According to DFT-HSE06, K4BaS3 in R-3m has a computed band gap Eg of 3.44 eV.

At the DFT-r2SCAN level, Sr3Ni in Pnma shows a largest atom-resolved magnetic moment of 0.41 μB, a saturation magnetisation μ_0M_s of 0.00 T and a spin polarization ratio at the Fermi energy (absolute value) of 0.0 %.

According to r2SCAN+rVV10, Ta7Co4B7Te2 in Cm has a mass density of 11.61 g/cm³, a formation energy with respect to competing phases of 110 meV atom⁻¹ and a DOS at EF of 0.41 per eV per atom.

According to r2SCAN+rVV10, CsMnIO6 in P312 has a modulus of rigidity of 29 GPa and a tensile modulus of 75 GPa.

According to DFT-PBE, Ba5Si3 in I4/mcm has a cell volume per atom of 37.3 Å³/atom. Experimentally, Ba5Si3 (P4/ncc) has a volume of 36.84 Å³/atom (298 K, diffraction).

According to DFT-HSE06, Cs3Au3P2 in Cmcm has a computed smallest valence-to-conduction band separation at the same k-point of 1.78 eV.

At the RPBE against the same mixture level, perovskite-type ScRh3B (compare: mixture) shows a RPBE energy relative to the mixture of competing phases of -44 meV atom⁻¹.

According to DD-r2SCANH with spin-orbit coupling, CsBiF6 in R-3 has a computed band gap Eg of 9.08 eV.

At the r2SCAN+rVV10 level, CuGa2O4 in I4_1/amd shows a bulk elastic modulus of 190 GPa.

According to r2SCAN+U, Rb3Mn2Br7 in I4/mmm has a largest atom-resolved magnetic moment of 4.52 μB, a saturation magnetisation μ_0M_s of 0.00 T and an energetic preference for ferromagnetism over the lowest-lying alternative ordering of -27 meV per magnetic atom.

At the DFT-r2SCAN level, Hf3Zr2SnSb3 in Cmcm shows a mass density of 10.20 g/cm³, a cohesive energy of 5.20 eV/atom and a DOS at EF of 0.61 per eV per atom.

According to r2SCAN+rVV10, Li5AsTe in R-3m has a magnetic moment of 0.00 Bohr magnetons per atom.

At the DFT-r2SCAN level, Ni3Cu in R-3m (remark: the magnetic order is undecided) shows a magnetic moment of 0.00 Bohr magnetons per atom.

At the r2SCAN+U level, Hg2FeWO6 in C2/m shows a formation energy per atom of -1.33 eV/atom.

At the a fit to the RPA's screening (on r2SCAN's bands) level, SrMgC4 in P4_2/nnm shows an inverse screening length of 1.22 Å⁻¹.

According to HSEsol, Ba2CuO2Br in R-3m has a computed smallest valence-to-conduction band separation at the same k-point of 3.80 eV, a mass density of 4.94 g/cm³ and a formation energy with respect to competing phases of -49 meV atom⁻¹.

At the r2SCAN+D4 level, ZrTeS in P3m1 shows a mass density of 5.06 g/cm³ and a formation energy with respect to competing phases of 6 meV atom⁻¹.

At the r2SCAN linear response, Monte Carlo level, K2Fe4O7 in P-31m shows a Néel temperature from linear-response theory of 938 K.

According to DFT-r2SCAN, Li2BaOs2O7 in I4/mmm has a largest atom-resolved magnetic moment of 1.00 μB, a saturation magnetisation μ_0M_s of 0.00 T and an energetic preference for ferromagnetism over the lowest-lying alternative ordering of -298 meV per magnetic atom.

At the DFT-HSE06 level, Ba3Tb2O5Cl2 in I4/mmm (remark: 4f levels left out) shows a computed smallest valence-to-conduction band separation at the same k-point of 4.98 eV.

At the r2SCAN+rVV10 level, ordered CsAuI0.5Cl2.5 in Pmm2 shows a formation energy per atom of -1.23 eV/atom.

At the r2SCAN+rVV10 level, K2NaTlBi2 in Ibam shows a magnetic moment of 0.00 Bohr magnetons per atom.

At the DFT-PBE level, Rb3OCl in Pnma shows a cell volume per atom of 32.8 Å³/atom.

At the r2SCANh level, LaScS3 in Pnma shows a formation energy per atom of -2.45 eV/atom.

According to DFT-r2SCAN, LuAgAl in P-62m has a bulk elastic modulus of 85 GPa.

At the DFT-r2SCAN level, CaEuPb in Pnma shows a largest atom-resolved magnetic moment of 6.98 μB, a saturation magnetisation μ_0M_s of 0.00 T, a spin polarization ratio at the Fermi energy (absolute value) of 0.0 % and an energetic preference for ferromagnetism over the lowest-lying alternative ordering of -1 meV per magnetic atom.

According to r2SCAN+rVV10, CaCoB in P4/nmm has a magnetic moment of 0.00 Bohr magnetons per atom.

At the DFT-r2SCAN level, Ti5Te4 in I4/m shows a bulk elastic modulus of 70 GPa.

At the DFT-r2SCAN level, CsYCdSe3 in Cmcm shows a mass density of 4.93 g/cm³, a formation energy with respect to competing phases of -8 meV atom⁻¹ and a cohesive energy of 3.86 eV/atom. When it is measured, the density is 5.114 g/cm³ (orthorhombic, 153 K, calculated from X-ray cell).

According to DFT-r2SCAN, Ca2CdAs2 in Cmc2_1 has a magnetic moment of 0.00 Bohr magnetons per atom.

According to HSEsol, wurtzite MgTe has a formation energy per atom of -1.02 eV/atom. Experiment gives MgTe (P63mc) a formation enthalpy of -208 kJ/mol, or -1.08 eV/atom (wurtzite (B4), 298 K).

According to DFT-r2SCAN, EuAg2Si2 in I4/mmm has a formation energy per atom of -0.38 eV/atom.